Task: estimate the WC result for Ti$_2$Nb$_3$CN$_4$ in Immm.
Answer: density of states within about 0.2 eV of the Fermi level 0.422 states/eV per atom

Q: What does LDA (VWN) give for 1T-HfSe$_2$?
A: The theoretical band gap is 0.34 eV.
In the lab, it shows a band gap of 1.13 eV (n-type).

Task: estimate the PBEsol result for ordered W$_{0.5}$Mo$_{0.5}$Si$_2$ in P2 (+1.5% biaxial strain in the (100) plane).
Answer: energy relative to the unstrained cell 9.353 meV/atom and mean in-plane stress, positive in tension 7.362 GPa

Task: estimate the LDA result for AlBN$_2$ in Amm2 (at 1 GPa).
Answer: electron effective mass 0.46 m_e

Q: What does PBE give for ZrFe$_6$Si$_6$ in Cmmm (remark: doubtful)?
A: The lattice constant a is 4.898 Å, the lattice constant b is 8.483 Å, the lattice constant c is 7.798 Å, the density is 6.096 g/cm³, the mean distance to the nearest neighbour is 2.426 Å and the shortest distance from Fe to its first shell of neighbours is 2.403 Å.

Task: estimate the PBEsol result for a two-dimensional crystal of SnPtS$_3$Se (+6% uniaxial strain along a shortest lattice vector, other dimensions held) (remark: doubtful).
Answer: ionization potential 6.23 eV

Q: What does PBEsol give for MnMoN$_2$ in P$\bar{6}$m2 (+2% biaxial strain in the (11-20) plane, other dimensions held)?
A: The mean distance to the nearest neighbour is 2.099 Å, the shortest distance from N to its first shell of neighbours is 2.078 Å and the longest distance from N to its first shell of neighbours is 2.159 Å.

Task: estimate the HSE06@PBE result for AlB$_7$N$_8$ in P$\bar{6}$m2 (at 6 GPa).
Answer: theoretical smallest direct gap 3.499 eV

Q: What does PBEsol give for GeTe in P63/mmc?
A: The formation energy is -0.04 eV/atom.
In the lab, GeTe (R3m) shows a formation enthalpy of -0.2565 eV/atom (powder, 298 K).

Q: What does PBEsol give for InScO$_3$ in P6$_3$/mmc (+0.75% biaxial strain in the (0001) plane)?
A: The volume is 12.8 Å³/atom.

Q: What does PBEsol give for Nb$_6$TlIn in Pm$\bar{3}$?
A: The volume is 18.2 Å³/atom.

Q: What does r²SCAN give for ordered Ga$_{0.25}$Sc$_{0.75}$N in Pm?
A: The electron effective mass is 0.63 m_e.

Q: What does r²SCAN give for ordered MgSn$_{0.5}$Si$_{0.5}$N$_2$ in C2 (at 4 GPa)?
A: The lattice constant a is 9.986 Å, the lattice constant b is 4.667 Å, the lattice constant c is 9.201 Å, the density is 4.400 g/cm³, the mean distance to the nearest neighbour is 1.879 Å and the shortest distance from Mg to its first shell of neighbours is 2.038 Å.

Task: estimate the PET-MAD-S 1.6+D3(BJ) (machine-learned potential) result for In$_6$P$_4$SbAs in C2 (+3.6% shear strain between [100] and [010]).
Answer: energy relative to the unstrained cell 3.806 meV/atom and shear stress 1.306 GPa

Task: estimate the PBE+D3(BJ) result for HfSSe in C2/m.
Answer: formation energy -1.52 eV/atom

Task: estimate the optB88-vdW result for ordered Sn$_{0.5}$Si$_2$Ge$_{1.5}$C in Cm (+2% uniaxial strain along [001]).
Answer: density of states within about 0.2 eV of the Fermi level 0.056 states/eV per atom

Task: estimate the LDA result for beta-InSe (-0.8% biaxial strain in the (0001) plane).
Answer: energy relative to the unstrained cell 0.959 meV/atom and mean in-plane stress, positive in tension -0.694 GPa

Q: What does PBE+D3(BJ) give for VCl$_3$ in R$\bar{3}$ (at 6 GPa)?
A: The change in volume is -15.32 %.

Q: What does PBE give for FeCoB$_2$ in P2$_1$/m?
A: The lattice constant a is 3.956 Å, the lattice constant b is 3.010 Å, the lattice constant c is 5.273 Å, the density is 7.215 g/cm³ and the mean distance to the nearest neighbour is 1.958 Å.

Task: estimate the LDA result for ordered Ge$_{0.5}$Si$_{2.5}$N$_4$ in Pm (-2.4% biaxial strain in the (010) plane).
Answer: lattice constant a 7.456 Å, lattice constant b 2.960 Å, lattice constant c 7.479 Å, density 3.769 g/cm³, mean distance to the nearest neighbour 1.710 Å and shortest distance from N to its first shell of neighbours 1.691 Å

Q: What does r²SCAN give for CdPbSTe in P3m1?
A: The hole mass (harmonic mean over directions) is 0.424 m_e.

Q: What does Stillinger-Weber (force field) give for a two-dimensional crystal of ordered WSe$_{1.5}$S$_{0.5}$ (+2% biaxial strain in its plane)?
A: The energy relative to the unstrained cell is 11.22 meV/atom and the mean in-plane stress, positive in tension is 2.828 N/m.

Task: estimate the LDA result for TiVO4 in Cmmm (+3% biaxial strain in the (001) plane, other dimensions held) (remark: doubtful: the average over energy may be far from the value at the Fermi level itself, and can even change the other way).
Answer: density of states within about 0.2 eV of the Fermi level 0.471 states/eV per atom

Task: estimate the PBEsol+D3(BJ)-ATM result for LiOH in P4/nmm (-0.8% uniaxial strain along [110]) (remark: without LO-TO splitting).
Answer: highest zone-center phonon 3734 cm-1
When unstrained LiOH (P4/nmm) is measured, the highest zone-centre phonon is 3678 cm⁻¹ (powder, infrared absorption).

Q: What does r²SCAN give for Pd in Fm$\bar{3}$m?
A: The density of states within about 0.2 eV of the Fermi level is 2.067 states/eV per atom and the mean Fermi velocity is 2.874 10⁵ m/s.

Q: What does PBEsol give for rutile TiO2 in P42/mnm (+3.6% shear strain between [110] and [001])?
A: The hole mass (harmonic mean over directions) is 3.150 m_e, the energy relative to the unstrained cell is 4.846 meV/atom and the shear stress is 4.275 GPa.
Measurements on unstrained TiO2 (anatase, I41/amd) find a hole mass of 0.8 m_e (298 K).

Q: What does PET-OMAD-S+D3(BJ) (machine-learned potential) give for ordered In$_{0.5}$Ga$_{0.5}$S in P6$_3$mc?
A: The bulk modulus is 41 GPa.

Q: What does r²SCAN give for Rb$_4$Au$_7$Sn$_2$ in R$\bar{3}$m (+1.5% uniaxial strain along [0001])?
A: The density of states within about 0.4 eV of the Fermi level is 0.241 states/eV per atom, the energy relative to the unstrained cell is 0.839 meV/atom and the uniaxial stress, positive in tension is 0.587 GPa.

Task: estimate the rev-vdW-DF2 result for MnPtSb in P4$_2$/mmc.
Answer: density of states within about 0.2 eV of the Fermi level 0.475 states/eV per atom, spin polarisation near the Fermi level -15.14 % and largest spin moment on one atom 3.947 μB
As measured, MnPtSb (F-43m) has an ordered moment of 4.02 μB (for Mn, XMCD sum rules).

Task: estimate the AM05 result for BBiO$_4$ in I$\bar{4}$.
Answer: elastic constant C33 32.56 GPa, elastic constant C44 15.96 GPa, Poisson's ratio (Hill average) 0.329, longitudinal speed of sound in a polycrystal 2.932 km/s, transverse speed of sound in a polycrystal 1.480 km/s and elastic Debye temperature 206.7 K

Q: What does PBE+D3(BJ) give for CuGaO$_2$ in P3m1 (+1% biaxial strain in the (0001) plane)?
A: The lattice constant a is 3.244 Å, the lattice constant c is 15.38 Å, the density is 5.873 g/cm³, the mean distance to the nearest neighbour is 1.932 Å, the shortest distance from Cu to its first shell of neighbours is 1.875 Å and the longest distance from Cu to its first shell of neighbours is 2.166 Å.
Experiment gives unstrained CuGaO2 (R-3m) a density of 6.034 g/cm³ (X-ray).

Task: estimate the GFN1-xTB (tight binding) result for alpha-Sn in Fd-3m.
Answer: bulk modulus 59 GPa
Measurements on it find a bulk modulus of 42.6 GPa (α (diamond cubic)).